First-principles data

In$_{3}$GaAlP$_{5}$ (R3m), point defect $\mathrm{Pb_{In}}$ (site 3 of 3), 16.7% Pb by PBEsol → unit-cell edge length a 4.039 Å, c-axis length 50.56 Å, average distance from the impurity site to the 4 nearest atoms 2.715 Å, volume change per atom 2.203 %
SnGeTeSe$_{3}$, 2D sheet by PBE+SOC → mean density of states in a window of roughly ±0.4 eV centred on E$_{F}$ 0.345 states/eV per atom
TaWMo$_{4}$P$_{6}$ (Pmm2), point defect $\mathrm{V_{P}}^{×}$ (site 2 of 4), 24-atom cell by PBEsol → average outward displacement of the defect's nearest neighbors 0.015 Å, largest displacement of a host atom 0.083 Å
NaLiTi$_{2}$O$_{4}$ (C2/m) by PET-OMat-S (machine-learned potential) → incompressibility 112 GPa
Ga$_{2}$NP (R3m), point defect $\mathrm{H_{i}}^{×}$, 28-atom cell, from the pure elements by PBE → E$_{f}$ 0.16 eV
Sn$_{2}$PbS$_{2}$Se (Cmcm) by PBEsol → cell volume per atom 25.2 Å3/atom
ReAg$_{2}$Cl$_{6}$ (R$\bar{3}$) by rev-vdW-DF2 → unit-cell edge length a 6.509 Å, c-axis length 16.74 Å, crystallographic density D$_{x}$ 4.984 g/cm³, avg. NN distance r$_{NN}$ 2.409 Å, average spacing between neighboring layers 5.581 Å [measured: a = 6.573, c = 16.731 Å (293 K, diffraction)]
fcc copper, (001) surface plane, 8.9 Å film by r2SCAN (remark: doubtful) → mean density of states in a window of roughly ±0.2 eV centred on E$_{F}$ 0.308 states/eV per atom
Pd$_{2}$SiGe (Pmc2$_{1}$), (010) surface plane, 18.5 Å film by PBEsol → vacuum work function 4.39 eV
Al$_{4}$P$_{2}$AsSb (Pm), point defect $\mathrm{Ge_{As}}$, 1 in 4 by PBE+rVV10L → calculated largest gap near E$_{F}$ 0.427 eV, calculated HOMO-LUMO energy gap ΔE$_{HL}$ 0.000 eV
V$_{4}$Zn$_{5}$ (I4/mmm), point defect $\mathrm{In_{Zn}}$ (8-fold site), 10% In by vdW-DF2 (remark: doubtful: the average over energy may be far from the value at the Fermi level itself, and can even change the other way) → mean density of states in a window of roughly ±0.4 eV centred on E$_{F}$ 0.620 states/eV per atom
Hf3ZrTe4SSe3 (Cm) by r²SCAN+D3(BJ) → formation energy from the elements -1.30 eV per atom
MgZn$_{3}$O$_{4}$ (R3m), point defect $\mathrm{Zn_{Mg}}^{×}$, 32-atom cell, from the pure elements by optB88-vdW (remark: doubtful: it includes the strain energy of another functional's geometry) → E$_{f}$ 2.41 eV
MgZn$_{3}$S$_{4}$ (P$\bar{4}$3m) by PET-OMat-S (machine-learned potential) → cell volume per atom 20.9 Å3/atom
In$_{2}$CTe (R3m), (11$\bar{2}$0) surface plane, 3.9 Å film by PET-OMat-S (machine-learned potential) → surface energy σ 0.35 J/m²
CdHgZn$_{6}$S$_{8}$ (P3m1), point defect $\mathrm{V_{S}}^{×}$ (site 4 of 8), 48-atom cell by PBEsol → average outward displacement of the defect's nearest neighbors -0.142 Å, largest displacement of a host atom 0.700 Å
InTe (indium monotelluride) (P6$_{3}$/mmc) by PBE+D3(BJ) → calculated E$_{gap}$ 0.26 eV [measured: InTe (P63/mmc): band gap = 2.1 eV (film, 1 layer, scanning tunnelling spectroscopy)]
NaMo$_{3}$Se$_{3}$ (P6$_{3}$/m), (0001) surface plane, 11.3 Å film by PBE → avg. NN distance r$_{NN}$ 2.660 Å, film thickness (nucleus to nucleus) 9.140 Å, minimum atomic pair distance r$_{min}$ 2.480 Å
FeIrAl2 (Fm-3m), (110) surface, 8.3 Å film by PET-OMat-S (machine-learned potential) → surface energy σ 1.92 J/m²
Hf5NbN6 (C2/m), (100) surface, 4.7 Å film by PBE → mean density of states in a window of roughly ±0.2 eV centred on E$_{F}$ 0.554 states/eV per atom
TaMoS2Se2 (P3m1), neutral Mo vacancy, 24-atom cell, from the pure elements by r²SCAN+rVV10 (remark: doubtful: it includes the strain energy of another functional's geometry) → E$_{f}$ 5.94 eV
PtInGa (F$\bar{4}$3m), (110) surface plane, 4.4 Å film by revPBE → calculated E$_{gap}$ 0.00 eV
LaYO3 (P21/m), (010) surface, 7.5 Å film by HSE06@PBE → calculated minimum direct band gap 4.535 eV
SnSi$_{2}$ (I4/mmm), (110) surface plane, 11.8 Å film by SCAN (remark: doubtful: it includes the strain energy of another functional's geometry) → surface energy σ 0.52 J/m²
Cd$_{3}$SeTe$_{2}$ (P31m) by HSE06@PBE → calculated E$_{gap}$ 1.11 eV
bcc iron, (001) surface plane, 5.7 Å film by PBE → surface energy σ 2.55 J/m² [measured: Fe (Im-3m): mean surface energy = 2 J/m²]
PdPt$_{3}$S$_{4}$ (Fmmm) by r²SCAN+rVV10 → formation energy from the elements -0.55 eV per atom
D019 Ni$_{3}$Sn, (0001) surface plane, 6.3 Å film by PBEsol → avg. NN distance r$_{NN}$ 2.526 Å, film thickness (nucleus to nucleus) 4.503 Å, minimum atomic pair distance r$_{min}$ 2.502 Å
NbMo$_{3}$S$_{8}$ (P$\bar{6}$m2), point defect $\mathrm{V_{Mo}}^{×}$ (site 1 of 2), 36-atom cell, from the pure elements by PBE+D3(BJ) → E$_{f}$ 6.92 eV
HfC (hafnium carbide), film, in (110) orientation,, about 14 Å thick by LDA → vacuum work function 3.93 eV
shandite-type Co$_{3}$Sn$_{2}$S$_{2}$ by PBE → maximum local spin moment 0.354 μB [measured: ordered moment = 0.3 μB (rhombohedral shandite, for Co, earlier transport measurements as cited)]
Ti$_{2}$Nb$_{3}$CN$_{4}$ (Immm), (010) surface plane, 8.6 Å film by PBEsol → vacuum work function 3.14 eV